Calculated properties

When silver aluminum ditelluride in Pmn21, no. 31 is calculated with DFT-r2SCAN, the cell volume per atom is 31.0 A^3/atom. As measured, AgAlTe2 (I-42d) has a volume of 29.31 Å³/atom (diffraction).

We ran mBEEF on TaSn3S4Se4 in Pm and found that its density of states N(E) averaged over approximately EF ± 0.4 eV is 0.237 states/eV per atom.

When Nb_i⁰ in TaNbO5 in P2/m, no. 10 (28-atom cell) is calculated with DFT-HSE06 (remark: doubtful), the total magnetization of the cell is 0.500 μ_B and the largest on-site spin moment is 0.500 μ_B.

When S_Br in ordered ZrBr1.5Cl1.5 in P-62m, no. 189 (1 in 9) is calculated with rVV10, the density of states N(E) averaged over approximately EF ± 0.4 eV is 0.230 states/eV per atom.

We ran DFT-HSE06 on the (11-20) face of Au3Zn in P-6m2, no. 187 (8.7 Å film) and found that its calculated band gap is 0.00 eV.

We ran revTPSS on Sn_S⁰ (next to 3 Pb and 2 Sn) in Pb3SnS4 in Amm2, no. 38 (24-atom cell) (remark: doubtful: the moment doesn't fit the electron count, so bands are partly filled on this k-mesh) and found that its total magnetization of the cell is 1.284 μ_B and its largest on-site spin moment is 0.281 μ_B.

When H_i⁰ in Mg2Cd5STe6 in Cm, no. 8 (28-atom cell) is calculated with DFT-HSE06, the calculated maximum gap around the Fermi energy is 1.379 eV and the calculated energy gap between occupied and unoccupied states is 0.000 eV.

We ran DFT (LDA) on V_W⁰ (site 1 of 4) in ordered WS0.5Se1.5 in P3m1, no. 156 (48-atom cell, from the pure elements) (remark: doubtful: it includes the strain energy of another functional's geometry) and found that its formation energy is 5.02 eV.

When Ba4OBr6 in P63mc, no. 186 is calculated with DD-r2SCANH, the calculated maximum gap around the Fermi energy is 7.135 eV and the calculated energy gap between occupied and unoccupied states is 7.135 eV.

We ran DD-PBE0 on Na_Ge in alpha-cristobalite germanium oxide (1 in 8) and found that its calculated maximum gap around the Fermi energy is 5.356 eV, its calculated energy gap between occupied and unoccupied states is 5.356 eV, its total magnetization of the cell is 1 μ_B and its largest on-site spin moment is 0.462 μ_B. As measured, undoped GeO2 (rutile, P42/mnm) has a band gap of 4.6 eV.

When the (101) face of Nb4CoAs in P4/mcc, no. 124 (7.8 Å film) is calculated with DFT-HSE06, the work function φ is 4.09 eV.

When Sn_Tl in KTlSe3 in Cmc21, no. 36 (1 in 8) is calculated with PET-OMat-S (machine-learned potential), the energy of substitution is 0.36 eV.

We ran GFN1-xTB (tight binding) on C_S in 2H-niobium(IV) sulfide (1 in 16) (remark: doubtful: it relaxed to a cell whose proportions differ from the given one's by over 8%) and found that its density of states N(E) averaged over approximately EF ± 0.4 eV is 0.876 states/eV per atom.

We ran DFT-r2SCAN on LiAuHg4In2S8 in Pm and found that its cell volume per atom is 24.9 A^3/atom.

When Pd_Ge (site 1 of 2) in germanium-III (1 in 48) is calculated with DFT-PBEsol, the energy of substitution is 0.63 eV.

We ran DFT-HSE06 on As substituting for Mg in antifluorite Mg2Ge in Fm-3m (1 in 32) (remark: doubtful) and found that its total magnetization of the cell is 1 μ_B.

When Co5Pt6Cu in Cmmm, no. 65 is calculated with DFT-r2SCAN (remark: without LO-TO splitting), the highest Γ-point phonon frequency is 255 cm-1.

We ran HISS on the (010) face of CuAlSeTe in Cc, no. 9 (8.2 Å film) and found that its conduction band minimum below the vacuum level is 3.54 eV.

When HfTa3C2 in P-3m1 is calculated with DFT-r2SCAN, the lattice parameter a is 6.293 Å and the c-axis lattice parameter is 5.026 Å.

We ran r2SCAN+rVV10 on Ag substituting for Hg (next to 1 Se and 3 Te) in Cd4Hg2Se3Te3 in P3m1 (1 in 6) (remark: doubtful: the moment doesn't fit the electron count, so bands are partly filled on this k-mesh) and found that its total magnetization of the cell is 0.556 μ_B and its largest on-site spin moment is 0.073 μ_B.

When HfSn4S9Se in Cm is calculated with SG4 (remark: doubtful), the electron effective mass is 0.83 m_e.

We ran EAM (force field) on CoCu2Al4 in Cm, no. 8 and found that its cell volume per atom is 14.6 A^3/atom.

We ran DFT-HSE06 on the (101) face of TiW2 in I4/mmm, no. 139 (11.9 Å film) (remark: doubtful: it includes the strain energy of another functional's geometry) and found that its specific surface energy is 3.14 J m-2.

When Ru4NiAl4Ge in Cm, no. 8 is calculated with PET-OMat-S (machine-learned potential), the incompressibility is 194 GPa.

We ran TASK on ordered Mg0.5Hg0.5S in R-3m, no. 166 and found that its hole effective mass (harmonic mean over directions) is 1.135 m_e.

When the (110) face of Mg2ZnN2 in I4/mmm, no. 139 (6.6 Å film) is calculated with rev-vdW-DF2 (remark: doubtful: it includes the strain energy of another functional's geometry), the specific surface energy is 0.78 J m-2.

We ran DFT (LDA) on FeIrGa in P-62m, no. 189 (remark: doubtful: it includes the strain energy of another functional's geometry) and found that its enthalpy of formation is -0.15 eV atom⁻¹.

When a film, in (11-20) orientation, of SrCuAs (about 8 Å thick (on the ordered crystal's own axes)) is calculated with HISS (remark: doubtful: this k-mesh is coarse for a metal), the conduction band minimum below the vacuum level is 2.62 eV.

We ran mBEEF on the (001) face of ScAgTe2 in P-421m, no. 113 (18.2 Å film) and found that its ionization potential (IP) is 5.19 eV.

We ran r2SCAN+D4 on the (11-20) face of La2BiTe in R-3m, no. 166 (9.2 Å film) and found that its density of states N(E) averaged over approximately EF ± 0.2 eV is 0.570 states/eV per atom.

When Lu substituting for Sr in Sr2SnO4 in Cmce (1 in 8) is calculated with DFT-HSE06, the calculated maximum gap around the Fermi energy is 3.801 eV and the calculated energy gap between occupied and unoccupied states is 0.000 eV. As measured, undoped Sr2SnO4 (Cmce) has an optical gap of 4.6 eV (roughly, at an unstated temperature, by optical absorption).

When Rb substituting for Ba in BaPdAlSi2 in I-4m2 (1 in 5) is calculated with TM (remark: doubtful: it includes the strain energy of another functional's geometry), the energy of substitution is 2.28 eV.